Computed values

At the SOGGA level, Al3Zn2Sn (space group P4/mmm) shows a heat of formation of 0.09 eV atom⁻¹.

At the PET-OMAD-S (machine-learned potential) level, B12AsP (space group R3m) shows a direction-averaged lattice contribution to the thermal conductivity at room temperature of 96.93 W m-1 K-1, a lattice thermal conductivity perpendicular to the c axis at room temperature of 99.63 W m-1 K-1, a lattice thermal conductivity in the c direction at room temperature of 91.53 W m-1 K-1 and a directionally averaged lattice thermal conductivity at room temperature without isotope scattering of 104.9 W m-1 K-1.

According to PET-OMAD-S (machine-learned potential), beta-Ti3Au (space group Pm-3n, No. 223) has an average volume per atom of 16.0 Å^3/atom. Measurements on it find a volume of 16.54 Å³/atom (diffraction).

At the r²SCAN+rVV10 level, BeCu2Cl4 (beryllium copper chloride) (space group I-42m, No. 121) shows a computed direct gap Eg,dir of 2.594 eV.

According to HSE06 hybrid DFT, ScNbO4 (space group P2/c) (on the lattice of AlNbO4) has a computed band gap Eg of 4.95 eV. In experiments on unstrained ScNbO4 (monoclinic wolframite-type, P2/c), the band gap is 4.8 eV (powder, UV-vis diffuse reflectance).

According to r2SCAN meta-GGA, W2PbP (tungsten lead phosphide) (space group Cmm2, No. 35) has a DOS within ~0.4 eV of EF of 0.591 states/eV per atom and a highest Γ-point phonon frequency of the simulation cell of 373.5 1/cm.

According to r2SCAN meta-GGA, B19 MoRh ([010] axis strained uniaxially by +2.4%) (remark: doubtful) has a strain energy Es of 11.20 meV/atom.

According to PET-OMat-S (machine-learned potential), MnCo2Sn (space group Fm-3m) (+3% biaxial strain in the (001) plane, other dimensions held) has a strain energy Es of 25.15 meV/atom and a mean in-plane normal stress in the tension-positive convention of 9.262 GPa.

According to DFT (PBEsol), C40 VSi2 ([11-20]–[1-100] shear strain: +1.5%) has a DOS within ~0.2 eV of EF of 0.587 states/eV per atom, a strain energy Es of 1.467 meV/atom and a shearing stress (τ) of 2.513 GPa.

According to r2SCAN meta-GGA, MgMoN2 (space group P63/mmc) has a computed band gap Eg of 0.84 eV.

At the r²SCAN+SOC level, In4SnSb (indium tin antimonide) (space group P4/mmm, No. 123) shows an average volume per atom of 27.0 Å^3/atom.

At the r²SCAN+SOC level, ilmenite-type ZnGeO3 (space group R-3) (-1.2% biaxial strain in the (0001) plane) shows a computed band gap Eg of 3.37 eV.

At the B1WC level, Mg3Mn3Se4Te2 (space group P3m1) (remark: not the ground state) shows a maximum local spin moment of 4.504 μ_B.

At the DFT-LDA level, Cu2 In4 P1 Sb1 Te4 (space group C222, No. 21) shows an average volume per atom of 29.2 Å^3/atom.

At the PET-OMat-S (machine-learned potential) level, Y4Ti4Ga3Ge (space group I4mm) (on the lattice of Y4Ti4Si3Ge) shows a softest optical mode frequency at q = 0 (negative if unstable) of 91.43 1/cm.

At the HSEsol level, Cs2MgCdAs2 (cesium magnesium cadmium arsenide) (space group P-4m2, No. 115) shows a computed direct gap Eg,dir of 1.212 eV.

According to DFT (PBEsol), Ga3 Mo3 Nb3 Sc1 Ti2 (space group Cmm2, No. 35) (remark: doubtful: it relaxed to a cell whose proportions differ from the given one's by over 8%) has a vL (polycrystal) of 5.772 km/s, a speed of sound (shear waves, polycrystal) of 3.096 km/s and an elastic-constant Debye temperature TD of 407.4 K.

According to HSE06 hybrid DFT, As1 Ga1 In3 P3 (space group Pm, No. 6) ((001)-plane biaxial strain: -1.5%) has a computed direct gap Eg,dir of 1.234 eV, a strain energy Es of 5.000 meV/atom and a mean in-plane normal stress in the tension-positive convention of -2.164 GPa.

At the DFT (PBEsol) level, φ-AgIn2 (space group I4/mcm, No. 140) (at a pressure of 2 GPa) shows a softest optical mode frequency at q = 0 (negative if unstable) of 54.09 1/cm.

At the rVV10 level, beta-GaSe (space group P63/mmc, No. 194) shows an average volume per atom of 25.5 Å^3/atom. In the lab, it shows a volume of 24.13 Å³/atom (diffraction).

According to HSE06 hybrid DFT, Fe2 I1 Na1 O6 (space group R3, No. 146) has a heat of formation of -1.19 eV atom⁻¹.

According to DFT (PBEsol), La2YGa (space group P4/mmm) (remark: doubtful) has a DOS within ~0.2 eV of EF of 1.071 states/eV per atom.

According to r2SCAN meta-GGA, BiSbO4 (space group I41/a) has an effective mass of electrons of 0.72 m_0.

According to r2SCAN meta-GGA, O1 S1 Sr2 (space group R-3m, No. 166) (same cell size and shape as Ba2OS) has a computed direct gap Eg,dir of 2.856 eV.

According to optPBE-vdW, Al2 S1 Si2 Te1 (space group P2/m, No. 10) has an effective mass of electrons of 0.38 m_0.

At the r2SCAN meta-GGA level, In4GaPAs4 (space group R3m) (remark: without LO-TO splitting) shows an ω_max(Γ) of 347 1/cm.

At the GW (G0W0 from HSE06) level, ZnHfN2 (space group I-42d) (+1.6% biaxial strain in the (001) plane) shows a computed band gap Eg of 3.43 eV.

At the r2SCAN meta-GGA level, InGa4Bi5 intermetallic (space group I-4m2, No. 119) (same cell size and shape as InGa4Sb5) shows a DOS within ~0.2 eV of EF of 0.038 states/eV per atom.

According to PET-OMat-S (machine-learned potential), Sc2Ni2Ga intermetallic (space group Immm, No. 71) has a softest optical mode frequency at q = 0 (negative if unstable) of 99.76 1/cm.

At the MACE-MPA-0 (machine-learned potential) level, B2 CoAl ((111)-plane biaxial strain: +1%) shows a strain energy Es of 2.974 meV/atom and a mean in-plane normal stress in the tension-positive convention of 4.025 GPa.

At the DFT (PBEsol) level, K2LiAlH6 (space group Fm-3m) (+1.6% biaxial strain in the (001) plane) shows a strain energy Es of 1.075 meV/atom and a mean in-plane normal stress in the tension-positive convention of 0.911 GPa.

According to HISS+SOC, Tl2SnMg2Te4 (thallium tin magnesium telluride) (space group C2/m, No. 12) has a computed band gap Eg of 1.01 eV.